When WMoGe<sub>2</sub>Si<sub>2</sub> (Amm2, No. 38) is calculated with DFT (LDA), the average DOS within approximately ±0.4 eV of the Fermi level is 0.176 states/eV per atom.
We ran MS2 on Mn<sub>2</sub>CO (P-6m2, No. 187) (remark: doubtful: it includes the strain energy of another functional's geometry) and found that its heat of formation is -0.6 eV atom⁻¹.
We ran HSE06@PBE on NaLiAs<sub>2</sub>F<sub>12</sub> (R-3m, No. 166) (P = 1.5 GPa) and found that its calculated minimum direct band gap is 7.338 eV.
When PbFCl-type lanthanum oxyiodide is calculated with PET-OMat-S+D3(BJ) (machine-learned potential) (remark: doubtful: it relaxed to a cell whose proportions differ from the given one's by over 8%), the atomic volume is 26 Å3/atom. As measured, LaOI (P4/nmm) has a volume of 26.12 Å³/atom (diffraction).
When MgCdHgTe<sub>3</sub> (P3m1, No. 156) is calculated with DFT (LDA), the C<sub>13</sub> is 32.40 GPa, the C<sub>33</sub> is 66.21 GPa, the C<sub>44</sub> is 10.42 GPa, the Poisson's ratio from the Hill-averaged bulk and shear moduli is 0.371, the speed of sound (longitudinal, polycrystalline) is 3.232 km/s and the polycrystalline transverse sound velocity is 1.465 km/s.
When SnPbSi<sub>2</sub>O<sub>8</sub> (Imm2, No. 44) (P = 5 GPa) is calculated with DFT-PBEsol, the calculated minimum direct band gap is 1.422 eV.
When sidorenkite (Na<sub>3</sub>MnCPO<sub>7</sub>) (-1% uniaxial deformation along [001]) is calculated with DFT-PBEsol, the largest local spin magnetic moment μ<sub>spin</sub> is 4.474 μ_B, the elastic strain energy is 0.423 meV/atom and the longitudinal stress in uniaxial tension (+) or compression (−) is -1.032 GPa.
We ran DFT-PBEsol on vanadium monoselenide (VSe) (Fm-3m, No. 225) (starting from the halite prototype) (remark: not the ground state) and found that its heat of formation is -0.3 eV atom⁻¹.
We ran DFT-PBEsol on BaCaSn<sub>2</sub>O<sub>6</sub> (P4/mmm, No. 123) and found that its m<sub>e</sub>* is 0.20 m0.
We ran DFT-PBE on CuAu-ordered InGaSb<sub>2</sub> (P-4m2, No. 115) (remark: doubtful) and found that its Hill shear modulus is 21.44 GPa, its aggregate Young's modulus Y (VRH) is 54.62 GPa, its C<sub>11</sub> is 69.45 GPa, its C<sub>12</sub> is 21.24 GPa, its C<sub>13</sub> is 29.47 GPa and its C<sub>33</sub> is 62.78 GPa.
We ran MACE-MPA-0 (machine-learned potential) on MnFeCo6 (P4/mmm) and found that its C<sub>44</sub> is 112.8 GPa, its Poisson's ratio from the Hill-averaged bulk and shear moduli is 0.307, its speed of sound (longitudinal, polycrystalline) is 5.176 km/s, its polycrystalline transverse sound velocity is 2.730 km/s and its Debye temperature (elastic) is 405.5 K.
When ilmenite sodium bismuthate is calculated with DFT-PBEsol (remark: doubtful), the directionally averaged hole effective mass (harmonic mean) is 4.544 m0.
When B<sub>2</sub>NSb (Amm2, No. 38) is calculated with DFT-r2SCAN, the calculated electronic band gap is 0.0 eV.
We ran DFT (LDA) on GaAl2As3 (P3m1) (+0.8% uniaxial strain along [1-100]) and found that its calculated electronic band gap is 1.1 eV.
We ran MACE-MPA-0 (machine-learned potential) on GeSi<sub>11</sub> (Cm, No. 8) and found that its heat of formation is 0.0 eV atom⁻¹.
When rutile-type tantalum dioxide ((001) biaxial strain, ε = -0.5%) is calculated with DFT-r2SCAN, the average DOS within approximately ±0.2 eV of the Fermi level is 0.362 states/eV per atom, the elastic strain energy is 1.173 meV/atom and the mean in-plane stress σ<sub>∥</sub> (positive = tensile) is -2.553 GPa.
When Ga<sub>3</sub>AsSb<sub>2</sub> (Cm, No. 8) (Imm2 configuration) is calculated with PET-MAD-S 1.6 (machine-learned potential), the atomic volume is 27 Å3/atom.
We ran DFT-PBE on cubic BaZrO3 (Pm-3m) (+1.6% biaxial strain in the (110) plane, other dimensions held) and found that its elastic strain energy is 7.867 meV/atom and its mean in-plane stress σ<sub>∥</sub> (positive = tensile) is 5.293 GPa.
We ran LAK on KScHf<sub>2</sub>O<sub>6</sub> (Amm2, No. 38) and found that its directionally averaged hole effective mass (harmonic mean) is 1.798 m0.
When tetragonal Co2GdKO6 (P4/mmm) is calculated with DFT-PBEsol, the heat of formation is -1.7 eV atom⁻¹.
When manganese arsenide (MnAs) (Pnma, No. 62) ((001) biaxial strain, ε = -1.5%) is calculated with DFT-PBEsol, the net magnetization is 0.8 μB per atom. Experimentally, unstrained MnAs (phase not stated) has a saturation moment per atom of 1.7 μB (extrapolated to 50 at.% As and 0 K).
When Ta5NbN6 (R3) is calculated with DFT-r2SCAN, the calculated electronic band gap is 0.0 eV.
When cubic LaAlO3 (Pm-3m) is calculated with PBE+D3(BJ), the atomic volume is 11 Å3/atom. In the lab, LaAlO3 (Pm-3m) shows a volume of 11.11 Å³/atom (diffraction).
We ran HSE06@PBE on InGa<sub>3</sub>O<sub>6</sub> (R3, No. 146) and found that its calculated minimum direct band gap is 3.499 eV. In the lab, In0.5Ga1.5O3 (alloy, monoclinic beta-Ga2O3 type (dominant), C2/m) shows a band gap of 4.55 eV (film).
We ran DFT-r2SCAN on antimony (Sb) (Im-3m, No. 229) and found that its atomic volume is 27 Å3/atom. When Sb (R-3m) is measured, the volume is 30.21 Å³/atom (299 K, diffraction).
We ran DFT-r2SCAN on SnWS<sub>2</sub>Se<sub>2</sub> (Cm, No. 8) and found that its average DOS within approximately ±0.2 eV of the Fermi level is 0.227 states/eV per atom.
When ErNiSn (Pnma, No. 62) is calculated with DFT-PBE, the heat of formation is -0.7 eV atom⁻¹.
We ran revPBE on Fe<sub>2</sub>CoNiB<sub>2</sub> (Fmm2, No. 42) ((001) biaxial strain, ε = +1.5%) and found that its calculated electronic band gap is 0.0 eV.
When cobalt arsenide (CoAs) (Cmc2<sub>1</sub>, No. 36) is calculated with DFT-PBEsol, the average DOS within approximately ±0.4 eV of the Fermi level is 0.638 states/eV per atom.
We ran DFT-r2SCAN on YAlN<sub>2</sub> (P-6m2, No. 187) and found that its heat of formation is -1.2 eV atom⁻¹.
We ran DFT-PBEsol on Cs<sub>2</sub>KInI<sub>6</sub> (Fm-3m, No. 225) ((001) biaxial strain, ε = +2.4%) (remark: doubtful) and found that its directionally averaged hole effective mass (harmonic mean) is 1.177 m0.
When Cu<sub>2</sub>GeO<sub>2</sub> (C2/c, No. 15) is calculated with MACE-MPA-0 (machine-learned potential), the lowest optical phonon frequency at Γ (imaginary shown as negative) is 39.59 cm^-1.